First-principles data

[r²SCAN] In2Te, (100)-oriented film, ≈9 Å thick, In → Ag substitution at the outermost In sites: density of states within about 0.2 eV of the Fermi energy = 0.455 states/eV per atom
[GGA-PBEsol] rosiaite (lead metaantimonate): bulk elastic modulus = 102 GPa
[GGA-PBEsol] Ba2La4As3N2 in I4/mmm, (101) surface, 9.5 Å film: density of states within about 0.2 eV of the Fermi energy = 0.530 states/eV per atom
[GGA-PBEsol] Zn5MgS5Se in P3m1, Te_Se, substituted fraction x = 1/4: substitution energy E_sub = 0.9 eV
[r²SCAN] LuCsTe2 in R-3m, (11-20)-oriented surface, film thickness 8.8 Å: ionization potential = 4.4 eV
[r2SCAN+rVV10] chalcopyrite silver aluminum selenide in I-42d, Co_Al, substituted fraction x = 1/8: theoretical largest gap near E_F = 0.664 eV, theoretical HOMO-LUMO gap = 0.000 eV; vs experiment: undoped AgAlSe2 (I-42d): band gap 2.55 eV
[vdW-DF] Sn2InAg7Au2 in Amm2, neutral Ag_Au, 36 atoms per supercell, pure elements as reference (remark: doubtful: it includes the strain energy of another functional's geometry): energy of formation = 0.1 eV
[r²SCAN] MnNaRb2F6 in I4/mmm, Co_Mn, substituted fraction x = 1/4: lattice constant a = 5.894 Å, c lattice constant = 8.595 Å, ⟨d_NN⟩ (dopant site, 4-fold coordination) = 1.938 Å, change in average atomic volume = -0.564 %